rhombohedral Ti₂Hf₂C₃N in R3m, -0.8% uniaxial strain along [1-100]; GGA-PBE; volume: 11.2 Å³ per atom
orthorhombic AuInO in Cmme, at 3 GPa; GGA-PBE; volume: 19.9 Å³ per atom
hexagonal Mn₆ScGe₆ in P6/mmm; GGA-PBE; volume: 14.2 Å³ per atom; vs experiment: volume = 14.33 Å³/atom (diffraction)
InGaSb2 in Cm; GGA-PBE; volume: 33.2 Å³ per atom
orthorhombic Cd₃SeTe₂ in C222; GGA-PBE; volume: 30.3 Å³ per atom
GeSi3 in P3m1; GGA-PBEsol; volume: 20.6 Å³ per atom
Zr2TiMoN4 in I-4m2, -2% biaxial strain in the (001) plane; GGA-PBEsol; volume: 10.4 Å³ per atom
MgSnN2 in P3m1, at 4 GPa; GGA-PBEsol; volume: 13.6 Å³ per atom
monoclinic GaAlIn₂As₄ in Pm, +0.75% biaxial strain in the (010) plane; PET-OMat-S (machine-learned potential); volume: 26.8 Å³ per atom
monoclinic MoTi₂GeSi₅ in Cm; PET-OMat-S (machine-learned potential); volume: 14.4 Å³ per atom
V4HgO10 in C2/m; PBE+U; volume: 14.0 Å³ per atom
tetragonal Bi₂Pt₈Te in P4/mmm; SevenNet-0 (machine-learned potential); volume: 18.8 Å³ per atom
L12 AuCu3 in Pm-3m; r²SCAN; volume: 13.2 Å³ per atom; vs experiment: volume = 13.08 Å³/atom (diffraction)
orthorhombic Ti₂ZrPb₃O₉ in Pmm2, +2% biaxial strain in the (100) plane; PET-MAD-S 1.6 (machine-learned potential); volume: 13.9 Å³ per atom
zinc-blende indium bismuthide; PET-OMat-S (machine-learned potential); volume: 40.4 Å³ per atom; vs experiment: InBi (P4/nmm): volume = 29.88 Å³/atom (diffraction)
TiCoSi in P-62m, -3% biaxial strain in the (0001) plane; PET-OMat-S (machine-learned potential); volume: 12.6 Å³ per atom